First-principles data

crystal, symmetry, case, functional, remark, result, measured
Gd2Ge2O7, C2/m, "S substituting for O (site 3 of 3), 1 in 21", DFT-r2SCAN, -, substitution energy 2.70 eV, -
InSbSnS, "R3m, No. 160", "Ga atom occupying an In lattice site (GaIn), substitution level 1/8", DFT-r2SCAN, -, lattice constant a 4.781 Å; lattice constant c 18.46 Å; mean distance from the doped site to its 4 nearest neighbours 2.656 Å; change in volume per atom -1.349 %, -
Au2GeSb, "R-3m, No. 166", "neutral Au vacancy (VAu), cell size N_atoms = 28", AM05, -, density of states within about 0.4 eV of the Fermi level 0.448 states/eV per atom, -
Mg9Si5, "P63/m, No. 176", "Al atom occupying a Si lattice site (AlSi) (site 2 of 3), substitution level 1/10", DFT-PBEsol, -, density of states within about 0.4 eV of the Fermi level 0.217 states/eV per atom, -
(100)-oriented BaZrN2 surface, "P4/nmm, No. 129", t_film = 6.2 Å, GW (G0W0 from r2SCAN), -, theoretical smallest direct gap 2.187 eV, "bulk BaZrN2 (P4/nmm): smallest direct gap = 1.99 eV (298 K, diffuse reflectance)"
(010)-oriented RhCoCuAl3 surface, "Amm2, No. 38", t_film = 6.2 Å, DFT (LDA), -, work function 4.81 eV, -
Ta2V, "P4/mmm, No. 123", -, MACE-MPA-0 (machine-learned potential), -, bulk modulus 188 GPa, -
CeC2, -, "(110) film, about 10 Å thick", vdW-DF2, -, work function 2.85 eV, -
Ca2Pd4InSn, -, "(10-10)-oriented slab, about 8 Å thick, with magnesium in place of the outermost calcium", DFT-HSE06, -, theoretical band gap 0.00 eV, -
TiWO4, "C2/m, No. 12", -, DFT-r2SCAN, -, volume 12.3 Å³ per atom, -
CsRbAg6TeS3, Cm, -, DFT-HSE06, -, mean distance from Te to its 3 nearest neighbours 2.652 Å; mean distance from S to its 3 nearest neighbours 2.391 Å, -
Mn5Co, "Cmmm, No. 65", -, LDA+SOC, -, density of states within about 0.2 eV of the Fermi level 1.596 states/eV per atom; largest spin moment on one atom 0.004 μB, -
(110)-oriented Cs2HgF6 surface, "Fm-3m, No. 225", t_film = 9.6 Å, mBEEF, "doubtful: the cells may be in different spin or electronic states, so their differences needn't come from the stated change", density of states within about 0.2 eV of the Fermi level 1.119 states/eV per atom, -
HfTa2SnSe8, P2/m, "neutral Ta-on-Se antisite (next to 1 Sn and 2 Ta), 36-atom cell", HISS, -, density of states within about 0.4 eV of the Fermi level 0.164 states/eV per atom, -
wurtzite AlN, -, "Ge atom occupying a N lattice site (GeN), substitution level 1/24", DFT (LDA), doubtful: it includes the strain energy of another functional's geometry, substitution energy 8.94 eV, -
YRu4P2, "P42/mnm, No. 136", -, DFT-PBEsol, -, density of states within about 0.4 eV of the Fermi level 0.751 states/eV per atom; shear modulus (Hill average) 87.56 GPa; Young's modulus (Hill average) 233.8 GPa; elastic constant C11 330.5 GPa; elastic constant C12 215.0 GPa; elastic constant C13 161.6 GPa, -
ScGeBiTe4, "R3m, No. 160", -, rev-vdW-DF2, -, mean electron mass 0.50 electron masses, -
HfZr5GaBi2, "Amm2, No. 38", -, DFT-PBEsol, -, energy of formation -0.48 eV per atom, -
BaCu2O2, "I41/amd, No. 141", "Cs atom occupying a Ba lattice site (CsBa), substitution level 1/6", DFT-r2SCAN, -, lattice constant a 5.803 Å; lattice constant c 10.02 Å; mean distance from the doped site to its 6 nearest neighbours 3.085 Å; change in volume per atom 2.501 %, -
(100)-oriented ZrCoCu2 surface, "I4/mmm, No. 139", t_film = 7.2 Å, DFT-PBEsol, -, mean distance to the nearest neighbour 2.452 Å; distance between the film's outermost nuclei 5.427 Å; shortest distance between two atoms 2.416 Å, -
K3NO3, "I4cm, No. 108", "Cl atom occupying an O lattice site (ClO) (6-fold site), substitution level 1/12", DFT-r2SCAN, -, net spin moment of the cell 1 μB; largest spin moment on one atom 0.194 μB, -
Ga6PAs4Sb, "Cm, No. 8", "neutral As on the Ga site (AsGa) (site 6 of 6), 36-atom simulation cell, with respect to the elemental phases", DFT-PBEsol, -, defect formation energy 1.85 eV, -
BaPt2Zn4, -, "(100)-oriented slab, thickness t ≈ 8 Å (ordered-cell indices), Ga substitution at the outermost Zn sites", DFT (LDA), -, density of states within about 0.2 eV of the Fermi level 0.363 states/eV per atom, -
LaZr2Ga2, "I4/mmm, No. 139", "neutral Ga on the Zr site (GaZr), 25-atom simulation cell, with respect to the elemental phases", r2SCAN+SOC, doubtful: it includes the strain energy of another functional's geometry, defect formation energy -0.58 eV, -
A15 Nb3Si, Pm-3n, -, r2SCAN+SOC, -, density of states within about 0.4 eV of the Fermi level 1.044 states/eV per atom, -
Nb3Mn7FeIn, "P3m1, No. 156", "Sc atom occupying a Nb lattice site (ScNb) (next to 3 In, 12 Mn and 1 Nb), substitution level 1/9", r2SCAN+SOC, -, density of states within about 0.4 eV of the Fermi level 1.155 states/eV per atom, -
Co2IrNi3GeSi5, Pmm2, -, revTPSS, doubtful: it includes the strain energy of another functional's geometry, energy of mixing from Co3Ni3GeSi5 and Ir3Ni3GeSi5 in the Pmm2 structure 28.52 meV/atom, -
AgZn2GaTe4, "Pm, No. 6", -, DFT-r2SCAN, -, bulk modulus 45 GPa, -
CaAu2Al, "Pnma, No. 62", -, PET-OMat-S (machine-learned potential), -, shear modulus (Hill average) 25.79 GPa; Young's modulus (Hill average) 68.88 GPa; Poisson's ratio (Hill average) 0.335; longitudinal speed of sound in a polycrystal 3.365 km/s; transverse speed of sound in a polycrystal 1.675 km/s; elastic Debye temperature 203.4 K, -
MgYAu2, "P4/mmm, No. 123", -, OFR2, -, density of states within about 0.4 eV of the Fermi level 0.489 states/eV per atom, -
wurtz-stannite Cu2FeSiS4, -, "B atom occupying a Si lattice site (BSi), substitution level 1/4", DFT-r2SCAN, -, lattice constant a 7.307 Å; lattice constant b 6.304 Å; lattice constant c 6.052 Å; mean distance from the doped site to its 4 nearest neighbours 1.950 Å; change in volume per atom -2.562 %, -
(11-20)-oriented ScPt4Al3 surface, "R-3m, No. 166", t_film = 4.3 Å, DFT-PBEsol, -, theoretical band gap 0.00 eV, -